DFT results

formula, symmetry, system, method, remark, result, experiment
YAlO3, "R-3, rhombohedral", -, DFT (LDA), -, "lowest optical phonon frequency at Γ (imaginary shown as negative) 183.9 cm⁻¹; orientationally averaged electronic relative permittivity εr,∞ 3.995; n_avg (long-wavelength limit, mean over directions) 1.999; birefringence (ne − no) -0.041", "YAlO3 (Pnma): refractive index 1.95 (298 K, Ce-activated), size of the birefringence 0.017 (single crystal, at 589 nm); YAlO3 (orthorhombic distorted perovskite (Pbnm), Pnma): electronic permittivity 3.7 (single crystal, along c, 300 K, spectroscopic ellipsometry)"
fluorite-type CoSi2, Fm-3m, +2.4% uniaxial strain along [111], DFT-r2SCAN, -, lowest optical phonon frequency at Γ (imaginary shown as negative) 321.5 cm⁻¹, -
W3Co3SnGeSi2, "Pm, monoclinic", -, PET-OMat-S (machine-learned potential), -, lowest optical phonon frequency at Γ (imaginary shown as negative) 74.47 cm⁻¹, -
Y2O3, "P6/mmm, hexagonal", -, DFT-PBEsol, -, "lowest optical phonon frequency at Γ (imaginary shown as negative) 134.7 cm⁻¹; orientationally averaged electronic relative permittivity εr,∞ 3.533; n_avg (long-wavelength limit, mean over directions) 1.879; birefringence (ne − no) 0.271", "Y2O3 (Ia-3): electronic permittivity 3.7 (square of refractive index); Y2O3 (bixbyite, Ia-3): refractive index 1.91 (at 589 nm)"
MgZnSn2O6, "R3, rhombohedral", -, MACE-MPA-0 (machine-learned potential), -, lowest optical phonon frequency at Γ (imaginary shown as negative) 113.3 cm⁻¹, -
LuF3, "P-3m1, trigonal", -3.6% uniaxial strain along [0001], DFT-PBE, doubtful, lowest optical phonon frequency at Γ (imaginary shown as negative) 71.67 cm⁻¹, -
Pt3PdGe2Si2, "Pm, monoclinic", -, MACE-MPA-0 (machine-learned potential), -, lowest optical phonon frequency at Γ (imaginary shown as negative) 42.71 cm⁻¹, -
Cd4Hg2S3Se3, P3m1, -, PET-OMat-S (machine-learned potential), -, lowest optical phonon frequency at Γ (imaginary shown as negative) 18.53 cm⁻¹, -
TiO2, "P42/nmc, tetragonal", -, DFT (LDA), -, "lowest optical phonon frequency at Γ (imaginary shown as negative) -117.9 cm⁻¹; orientationally averaged electronic relative permittivity εr,∞ 8.226; n_avg (long-wavelength limit, mean over directions) 2.868; birefringence (ne − no) -0.438", "TiO2 (P42/mnm): electronic permittivity 6.34 (average over crystal directions); TiO2 (phase not stated): refractive index 2.9 (at 488 nm, 298 K); TiO2 (rutile, P42/mnm): size of the birefringence 0.2871 (single crystal, at 589 nm, positive uniaxial)"
TiAl, "P-6m2, hexagonal", +3% biaxial strain in the (0001) plane, MEAM (force field), -, lowest optical phonon frequency at Γ (imaginary shown as negative) 240.2 cm⁻¹, -
Cu2InAlO4, "P2/m, monoclinic", -, SevenNet-l3i5+D3(BJ) (machine-learned potential), -, lowest optical phonon frequency at Γ (imaginary shown as negative) 21.21 cm⁻¹, -
GeC, P63/mmc, at 1.5 GPa, r2SCAN+D3(BJ), doubtful, lowest optical phonon frequency at Γ (imaginary shown as negative) 50.92 cm⁻¹, -
InGaSe2, P-3m1, -, DFT (LDA), -, lowest optical phonon frequency at Γ (imaginary shown as negative) 18.49 cm⁻¹, -
V2SSe3, P-3m1, -, PBE+D3(BJ), -, lowest optical phonon frequency at Γ (imaginary shown as negative) 17.40 cm⁻¹, -
SrAl2TiO6, "R32, rhombohedral", -, MACE-MPA-0 (machine-learned potential), -, lowest optical phonon frequency at Γ (imaginary shown as negative) -349.6 cm⁻¹, -
Ni5Ge2Si3, "C2/m, monoclinic", -, DFT-PBEsol, -, lowest optical phonon frequency at Γ (imaginary shown as negative) 57.92 cm⁻¹, -
vacancy-ordered double perovskite Cs2PbCl6, Fm-3m, at 1.5 GPa, DFT-PBE, -, lowest optical phonon frequency at Γ (imaginary shown as negative) 49.74 cm⁻¹; birefringence (ne − no) 0.000, -
InB4Sb5, "R3m, rhombohedral", -, MACE-MPA-0 (machine-learned potential), -, lowest optical phonon frequency at Γ (imaginary shown as negative) 31.47 cm⁻¹, -
YScSi2O7, "C2, monoclinic", "+2% uniaxial strain along [100], other dimensions held", DFT-PBEsol, -, "lowest optical phonon frequency at Γ (imaginary shown as negative) 119.3 cm⁻¹; orientationally averaged electronic relative permittivity εr,∞ 3.465; n_avg (long-wavelength limit, mean over directions) 1.861", -
MoFeGa2Ge2, P-4m2, -, PET-OMat-S (machine-learned potential), -, lowest optical phonon frequency at Γ (imaginary shown as negative) 55.05 cm⁻¹, -
YSeH, P-6m2, "+2.4% uniaxial strain along [11-20], other dimensions held", DFT-PBEsol, -, lowest optical phonon frequency at Γ (imaginary shown as negative) 182.8 cm⁻¹, -
InGaPAs, Pmm2, -0.5% biaxial strain in the (100) plane, PET-MAD-S 1.6+D3(BJ) (machine-learned potential), -, lowest optical phonon frequency at Γ (imaginary shown as negative) 73.13 cm⁻¹, -
BaSrRu2O6, "Amm2, orthorhombic", -, MACE-MPA-0 (machine-learned potential), -, lowest optical phonon frequency at Γ (imaginary shown as negative) 79.96 cm⁻¹, -
Zr2MoSnTe8, "P2/m, monoclinic", -, MACE-MPA-0 (machine-learned potential), doubtful: it relaxed to a cell whose proportions differ from the given one's by over 8%, lowest optical phonon frequency at Γ (imaginary shown as negative) -58.82 cm⁻¹, -